Simulation summary

Ca3HfTiO7 (I4mm), at 12 GPa; r²SCAN; V/N: 12 Å³ per atom
beta-MgMoO4 (C2/m), -0.75% biaxial strain in the (001) plane; GGA-PBEsol; V/N: 13 Å³ per atom [experiment: unstrained MgMoO4 (C2/m): volume = 13.23 Å³/atom (293 K, diffraction)]
rutile-type TaO2, (110) biaxial strain, ε = -1.2%; r²SCAN; V/N: 12 Å³ per atom [experiment: unstrained TaO2 (I41/a): volume = 11.31 Å³/atom (diffraction)]
In3AuAl3Ge2 (P-62m); MACE-MPA-0 (machine-learned potential); V/N: 21 Å³ per atom
Ni2CuSn4 (R-3m, no. 166), (0001) biaxial strain, ε = +1%; GGA-PBEsol; V/N: 19 Å³ per atom
Ca2TeCl2 (P-3m1, no. 164); LDA; V/N: 26 Å³ per atom
Sc2InO (R-3m, no. 166); GGA-PBEsol; V/N: 16 Å³ per atom
VPO5 (P4/nmm), started as P4/nmm; r²SCAN; V/N: 12 Å³ per atom [experiment: VPO5 (Pnma): volume = 11.87 Å³/atom (diffraction)]
Ag2AuGaF6 (C2/m); LDA; V/N: 13 Å³ per atom
Pb3CdS4 (P4/mmm, no. 123); PET-MAD-S 1.6 (machine-learned potential); V/N: 25 Å³ per atom
ZrNiGe4 (P4/mmm), -1% biaxial strain in the (001) plane; GGA-PBEsol; V/N: 17 Å³ per atom
Ca2SnBiO6 (R3, no. 146); GGA-PBEsol; V/N: 14 Å³ per atom